Computed values

Compound, Space group, System, Theory, Remark, Result, experiment
CuMgO6Zn4, P3m1, "(0001) plane strained biaxially by +3%, remaining dimensions unchanged", PBE, doubtful, spin polarisation near the Fermi level -38.95 %; largest spin moment on one atom 0.357 μB, -
FeMnPd6, Fm-3m, +3% biaxial strain parallel to (001), PBE, doubtful, spin polarisation near the Fermi level -27.60 %, -
Co3In2, P-3m1, -, PBE, not the ground state, spin polarisation near the Fermi level -56.37 %; largest spin moment on one atom 1.846 μB, -
Heusler Co2SnTi, Fm-3m, at 4.5 GPa, LAK, "doubtful: the average over energy may be far from the value at the Fermi level itself, and can even change the other way", spin polarisation near the Fermi level 98.86 %, -
NiMn, R-3m, -, PBE, doubtful, spin polarisation near the Fermi level -1.95 %, -
SrCaMn2Bi4, P4mm, -1.2% uniaxial strain along [100], PBE, not the ground state, "spin polarisation near the Fermi level -27.80 %; largest spin moment on one atom 3.780 μB; energy relative to the unstrained cell 0.780 meV/atom; uniaxial stress, positive in tension -0.654 GPa", -
Al4CoFe2Rh, P4/mmm, -, LDA, -, spin polarisation near the Fermi level -56.14 %; largest spin moment on one atom 0.527 μB, -
Ni2RuGe, Fm-3m, -, MS2, doubtful, spin polarisation near the Fermi level -37.26 %; largest spin moment on one atom 0.534 μB, -
Co3NiRu, I4mm, -, PBE, -, "spin polarisation near the Fermi level -24.55 %; largest spin moment on one atom 1.790 μB; Drude plasma energy (mean over directions) 4.467 eV; Drude plasma energy (in the basal plane) 4.652 eV; Drude plasma energy (along c) 4.074 eV; resistivity times mean free path, ρλ (mean over directions) 6.760 10⁻¹⁶ Ω m²", -
CrCu6Zr, Pmm2, -, PBE, -, spin polarisation near the Fermi level 6.52 %, -
awaruite (FeNi3), -, uniaxial strain ε = -0.5% along [001], LDA, -, "spin polarisation near the Fermi level -62.06 %; largest spin moment on one atom 2.705 μB; energy relative to the unstrained cell 0.187 meV/atom; uniaxial stress, positive in tension -0.991 GPa", "unstrained FeNi3 (Pm-3m): ordered moment = 2.75 μB (for Fe, neutron diffraction)"
PrRu3C2, P6/mmm, -, PBE, -, spin polarisation near the Fermi level 78.45 %; largest spin moment on one atom 1.863 μB, -
AgBaCuO5Y, P4mm, "(001) plane strained biaxially by +1%, remaining dimensions unchanged", PBE, -, "spin polarisation near the Fermi level -8.31 %; largest spin moment on one atom 0.195 μB; energy relative to the unstrained cell 2.419 meV/atom; mean in-plane stress, positive in tension 3.188 GPa", -
vanadium diselenide (VSe2), -, "2D slab, isotropic in-plane strain of +0.8%", PBEsol, not the ground state, "spin polarisation near the Fermi level -10.25 %; energy relative to the unstrained cell 1.261 meV/atom; mean in-plane stress, positive in tension 0.750 N/m", -
O8Ti3W, C2/m, +2% biaxial strain parallel to (001), AM05, doubtful: the result may owe much to the strain of another method's geometry, spin polarisation near the Fermi level 13.90 %; largest spin moment on one atom 0.373 μB, -
L12 Ni3Pd, Pm-3m, -, r2SCAN, -, spin polarisation near the Fermi level -82.67 %; largest spin moment on one atom 0.800 μB, -
Mn6IrNi, P4/mmm, -, PBEsol, -, spin polarisation near the Fermi level 3.76 %, -
CoCu5Ni4, P-6m2, +3% biaxial strain parallel to (0001), PBEsol, -, "spin polarisation near the Fermi level -26.85 %; mean in-plane stress, positive in tension 10.24 GPa", -
Co3Ge2Pd2Si3, Cmmm, keeping the Ru3Pd2Ge2Si3 lattice, PBEsol, -, spin polarisation near the Fermi level -34.63 %; largest spin moment on one atom 0.652 μB, -
AgLaO6V2, P4/mmm, at 8 GPa, PBE, doubtful, spin polarisation near the Fermi level 16.82 %, -
Br2MoN2Te, P-6m2, -, PBE, -, spin polarisation near the Fermi level -2.66 %, -
AgRu3Si2, P6/mmm, -, PBEsol, -, spin polarisation near the Fermi level -17.39 %; largest spin moment on one atom 0.595 μB, -
Ba2O6RuSn, P4/mmm, -, r2SCAN, doubtful, spin polarisation near the Fermi level -87.49 %; largest spin moment on one atom 1.123 μB, -
KLaO6Ru2, P4/mmm, -, PBE, doubtful, spin polarisation near the Fermi level 12.68 %; largest spin moment on one atom 0.337 μB, -
BaCaVO4, I4mm, +1.5% biaxial strain in the (100) plane, PBE, -, spin polarisation near the Fermi level 85.91 %; largest spin moment on one atom 0.899 μB, -
Li3Ru3PdO8, R-3m, -, r2SCAN, -, spin polarisation near the Fermi level -90.06 %; largest spin moment on one atom 0.895 μB, -
Nd2O7V2, Fd-3m, +3% biaxial strain parallel to (001), PBEsol, -, "spin polarisation near the Fermi level 99.02 %; largest spin moment on one atom 2.871 μB; mean in-plane stress, positive in tension 9.007 GPa", -
IrCo2CuAl2, P-4m2, -, PBEsol, not the ground state, spin polarisation near the Fermi level -44.92 %; largest spin moment on one atom 1.166 μB, -
manganese nickel nitride (Mn3NiN), Pm-3m, uniaxial strain ε = +0.75% along [001], PBEsol, -, "spin polarisation near the Fermi level 2.94 %; largest spin moment on one atom 1.917 μB; energy relative to the unstrained cell 0.254 meV/atom; uniaxial stress, positive in tension 1.638 GPa", -
Hf2N3V, I4/mmm, keeping the Hf2ZrN3 lattice, PBEsol, -, spin polarisation near the Fermi level 30.29 %; largest spin moment on one atom 1.296 μB, -
As2Ba2Mn3O2, I-4m2, "-3% [110] uniaxial strain, lateral dimensions fixed", revPBE, doubtful, spin polarisation near the Fermi level -47.53 %, -
B2CeIr3, P6/mmm, -, PBEsol, -, spin polarisation near the Fermi level 42.11 %; largest spin moment on one atom 0.455 μB, -